Simulation summary

PbSi4CGe4 in R3m was studied in DFT (PBEsol), where its formation energy equals 0.4 eV per atom.
An ultrathin sheet of titanium ditelluride was studied in DFT (PBEsol), where its work function equals 4.3 eV.
PbSi5Ge6 in P3m1 (+3% uniaxial strain along [0001]) was studied in r2SCAN meta-GGA, where its lattice constant a equals 3.956 Å, its lattice constant c equals 20.55 Å, its density equals 4.671 g/cm³, its mean distance to the nearest neighbour equals 2.446 Å, its shortest distance from Si to its first shell of neighbours equals 2.424 Å and its longest distance from Si to its first shell of neighbours equals 2.465 Å.
Within MACE-MPA-0 (machine-learned potential), Mg2HgZnO4 in P4mm is found to have a shear modulus (Hill average) of 38.75 GPa, a Young's modulus (Hill average) of 104.7 GPa, an elastic constant C11 of 260.2 GPa, an elastic constant C12 of 49.13 GPa, an elastic constant C13 of 93.22 GPa and an elastic constant C33 of 116.5 GPa.
Within DFT (PBE), NbTi3O8 in C222 is found to have a lattice constant a of 5.466 Å, a lattice constant b of 9.725 Å, a lattice constant c of 5.467 Å, a density of 4.166 g/cm³, a mean distance to the nearest neighbour of 1.969 Å and a shortest distance from O to its first shell of neighbours of 1.947 Å.
LiBPbO4 in I-4 (on the lattice of LiBGeO4) was studied in r2SCAN meta-GGA (remark: without LO-TO splitting), where its highest zone-center phonon equals 1009 cm⁻¹.
Within DFT-LDA, CdHgS2 in P3m1 (+2.4% biaxial strain in the (10-10) plane, other dimensions held) (remark: without LO-TO splitting) is found to have a highest zone-center phonon of 288 cm⁻¹.
Within DFT (PBE), MgMn2Se3 in Cmcm (+1.5% biaxial strain in the (001) plane) is found to have a volume of 20 Å³ per atom.
Within DFT (PBEsol), IrAgCuIn in Pmmm (-1.5% biaxial strain in the (001) plane) is found to have a volume of 15 Å³ per atom.
Ga3LuO6 in R3 was studied in PBE0@PBE, where its computed band gap equals 5.1 eV.
Within DFT (PBE), Li2FeP2Se6 in P312 (on the lattice of Li2FeP2S6) (remark: doubtful) is found to have a computed band gap of 0.6 eV.
MgZn2Se3 in P3m1 was studied in WC, where its computed smallest direct gap equals 1.260 eV.
alpha-silicon nitride in P31c (-0.75% biaxial strain in the (0001) plane) was studied in DFT (PBEsol), where its lattice constant a equals 7.715 Å, its lattice constant c equals 5.660 Å, its density equals 3.193 g/cm³, its mean distance to the nearest neighbour equals 1.727 Å, its shortest distance from N to its first shell of neighbours equals 1.722 Å and its longest distance from N to its first shell of neighbours equals 1.750 Å. Measurements on unstrained Si3N4 (α, P31c) find a = 7.752 Å (X-ray diffraction) and a density of 3.2 g/cm³ (ceramic, hot pressed).
Within DFT (PBEsol), AlGaB2N4 in Amm2 (+2% uniaxial strain along [001], other dimensions held) is found to have a hole mass (harmonic mean over directions) of 0.616 m_e, an energy relative to the unstrained cell of 5.012 meV/atom and a uniaxial stress, positive in tension of 10.04 GPa.
arsenic triiodide in R-3 was studied in DFT-LDA, where its volume equals 34 Å³ per atom. In the lab, it shows a volume of 40.19 Å³/atom (diffraction).
Within PET-OMat-S (machine-learned potential), LaY3O6 in R3 is found to have a volume of 15 Å³ per atom.